smirnite (Bi2O5Te) by G0W0 with spin-orbit coupling → theoretical VBM–CBM gap 3.5 eV [measured: band gap 3.21 eV]
ilmenite-type CaO3Sn by the Bethe-Salpeter equation (on r2SCAN's bands, from G0W0's gap) → theoretical E_opt (lowest bright exciton, QP gap from G0W0) 5.36 eV